DFT results

In<sub>5</sub>GaAs<sub>4</sub>Sb<sub>2</sub> (P3m1, #156), silicon at the arsenic position (site 1 of 4), sublattice concentration 1/12
functional: DFT (LDA)
computed gap between filled and empty levels: 0.000 eV

Rh<sub>3</sub>CoNi<sub>3</sub>Al<sub>7</sub> (P1, #1)
functional: DFT-PBEsol
density of states within about 0.4 eV of the Fermi level: 0.507 states/eV per atom

Cs<sub>2</sub>NaTiF<sub>6</sub>(110) surface (Fm-3m, #225), film 9.3 angstroms in thickness
functional: HISS
largest spin moment on one atom: 0.782 μB

CdZnGeO4 (I212121), neutral Ge interstitial, 28-atom cell
functional: DD-RSH-CAM
computed widest gap near the Fermi level: 2.345 eV
computed gap between filled and empty levels: 2.345 eV

Sr<sub>3</sub>AuIn<sub>3</sub>Ge<sub>2</sub> (P-62m, #189)
functional: DFT-HSE06
computed band gap: 0.0 eV

Tl<sub>2</sub>CdGeS<sub>4</sub>(001) surface (I-42m, #121), film 16.2 angstroms in thickness
functional: MGGAC
remark: doubtful
work function: 5.7 eV

Co<sub>2</sub>HfSi<sub>2</sub> (I4/mmm, #139)
functional: BLYP
density of states within about 0.4 eV of the Fermi level: 0.552 states/eV per atom

RuCo4Al5 (P4/mmm)
functional: HSEsol
density of states within about 0.2 eV of the Fermi level: 0.168 states/eV per atom

Sr<sub>2</sub>Cu<sub>3</sub>Se<sub>2</sub>O<sub>2</sub> (I4/mmm, #139), neutral selenium self-interstitial, supercell size: 36 atoms, reference: pure elements
functional: DFT-r2SCAN
remark: doubtful: a missing or small moment may come from starting with too little spin, or none
formation energy: 2.2 eV

Ca<sub>2</sub>MgAsSb(100) surface (Cmc2<sub>1</sub>, #36), film 6.6 angstroms in thickness
functional: r2SCAN+D3(BJ)
electron affinity: 3.3 eV

In2GaAlP4 (Pm), neutral In vacancy (site 2 of 4), 32-atom cell, from the pure elements
functional: PET-MAD-S 1.6 (machine-learned potential)
formation energy: 4.3 eV

ScSbTe(100) surface (I4/mmm, #139), film 4.1 angstroms in thickness
functional: DFT-r2SCAN
mean distance to the nearest neighbour: 2.854 Å
distance between the film's outermost nuclei: 3.471 Å
shortest distance between two atoms: 2.835 Å

Hf<sub>3</sub>NbCN<sub>2</sub>(100) surface (I4mm, #107), film 11.2 angstroms in thickness
functional: MACE-MPA-0 (machine-learned potential)
surface energy: 1.7 J/m2

LiSr<sub>2</sub>RuO<sub>6</sub>(100) surface (I4/m, #87), film 10.9 angstroms in thickness
functional: DFT-PBEsol
density of states within about 0.2 eV of the Fermi level: 0.437 states/eV per atom
spin polarisation near the Fermi level: 84.89 %
largest spin moment on one atom: 0.853 μB

Zr<sub>2</sub>Ta<sub>2</sub>MoC<sub>5</sub>(010) surface (Imm2, #44), film 6.8 angstroms in thickness
functional: DFT-PBEsol
work function: 3.5 eV

NaPt<sub>3</sub>O<sub>4</sub> (Pm-3n, #223)
functional: DFT-r2SCAN
lattice constant a: 5.700 Å
experiment: a = 5.689 Å (diffraction)

BaZrIr (P4/nmm), (100) surface, 14.0 Å film
functional: DFT-r2SCAN
density of states within about 0.2 eV of the Fermi level: 1.027 states/eV per atom

TaNiGa (I4mm, #107)
functional: PET-OMat-S (machine-learned potential)
lowest optical phonon at the zone centre (negative if imaginary): 131.7 cm⁻¹

Li<sub>2</sub>Cd<sub>2</sub>Ag (P4/m, #83)
functional: DFT (LDA)
density of states within about 0.4 eV of the Fermi level: 0.311 states/eV per atom

TiIr<sub>2</sub>In (P4/mmm, #123), neutral titanium vacancy, calculated in a cell of 32 atoms
functional: HSE03
density of states within about 0.4 eV of the Fermi level: 0.296 states/eV per atom

VCrFeSi(110) surface (F-43m, #216), film 8.0 angstroms in thickness
functional: DFT-r2SCAN
remark: doubtful
magnetic moment: 0.6 μB/atom

CsCdZn<sub>3</sub>As<sub>3</sub> (Pmm2, #25), neutral arsenic vacancy (next to 2 Cd and 2 Zn), calculated in a cell of 32 atoms
functional: DFT-r2SCAN
mean outward shift of the defect site's first shell of neighbours: -0.204 Å
largest shift of a host atom: 0.623 Å

In<sub>5</sub>GaP<sub>3</sub>As<sub>3</sub> (Pm, #6)
functional: DFT-HSE06
computed widest gap near the Fermi level: 0.800 eV
computed gap between filled and empty levels: 0.800 eV

Sc<sub>2</sub>GeSe<sub>4</sub> (R3m, #160), neutral lithium interstitial defect, calculated in a cell of 28 atoms
functional: DFT-HSE06
computed widest gap near the Fermi level: 0.439 eV
computed gap between filled and empty levels: 0.000 eV